Simulation summary

PBEsol gives ReCl₃ (R-3m) (remark: it relaxed far from the starting structure) a lattice constant a of 10.125 Å and a length of lattice vector c of 23.287 Å. Experimentally, it has a = 10.33, c = 20.36 Å (diffraction).
revPBE+D3 predicts that cubic Rb₂TeBr₆ has a lattice constant a of 10.841 Å. When it is measured, a = 10.713 Å (X-ray diffraction).
BLYP gives Li₂GeO₃ (Cmc2₁) a lattice constant a of 9.728 Å, a lattice parameter b of 5.561 Å and a length of lattice vector c of 4.987 Å. When it is measured, a = 9.634, b = 5.481, c = 4.843 Å (diffraction, on the paper's own axes).
r2SCAN0 gives B2 RhAl (Pm-3m) a lattice constant a of 2.954 Å. Measurements on RhAl (Pm-3m) find a = 2.99 Å (CsCl type).